First-principles data

formula  space group  method  result  experiment
Fe2CoNi4  #139  PBEsol  second-order elastic constant C13 171.2 GPa; second-order elastic constant C33 301.1 GPa; second-order elastic constant C44 137.6 GPa; ν_VRH 0.300; polycrystalline longitudinal elastic wave velocity v_l 6.087 km s⁻¹; polycrystalline transverse sound velocity 3.255 km s⁻¹  -
MnCo2Ge  #139  PBEsol  second-order elastic constant C13 184.2 GPa; second-order elastic constant C33 310.4 GPa; second-order elastic constant C44 144.4 GPa; maximum atom-resolved spin moment 2.984 μB; ν_VRH 0.302; polycrystalline longitudinal elastic wave velocity v_l 6.348 km s⁻¹  MnCo2Ge (Fm-3m): ordered moment = 3.25 μB (for Mn, XMCD)
Ba2LaAu  #99  PBEsol  second-order elastic constant C13 8.88 GPa; second-order elastic constant C33 25.49 GPa; second-order elastic constant C44 8.50 GPa; ν_VRH 0.260; polycrystalline longitudinal elastic wave velocity v_l 2.270 km s⁻¹; polycrystalline transverse sound velocity 1.292 km s⁻¹  -
Hf2TiNi  P4/mmm  PBEsol  second-order elastic constant C13 114.2 GPa; second-order elastic constant C33 153.2 GPa; second-order elastic constant C44 71.53 GPa; ν_VRH 0.325; polycrystalline longitudinal elastic wave velocity v_l 4.268 km s⁻¹; polycrystalline transverse sound velocity 2.174 km s⁻¹  -
Mg2Co2Ge  #127  PBEsol  second-order elastic constant C13 52.16 GPa; second-order elastic constant C33 166.4 GPa; second-order elastic constant C44 53.22 GPa; maximum atom-resolved spin moment 0.116 μB; ν_VRH 0.291  -
V2CrCo  #123  PBEsol  second-order elastic constant C13 152.1 GPa; second-order elastic constant C33 392.2 GPa; second-order elastic constant C44 63.15 GPa; maximum atom-resolved spin moment 0.748 μB; ν_VRH 0.346; polycrystalline longitudinal elastic wave velocity v_l 6.716 km s⁻¹  -
BaMnP  #129  PBEsol  second-order elastic constant C13 13.88 GPa; second-order elastic constant C33 36.65 GPa; second-order elastic constant C44 3.78 GPa; maximum atom-resolved spin moment 1.563 μB; ν_VRH 0.299  -
ordered PdGe0.5Si0.5  #99  PBEsol  second-order elastic constant C13 117.3 GPa; second-order elastic constant C33 314.0 GPa; second-order elastic constant C44 72.42 GPa; ν_VRH 0.361  -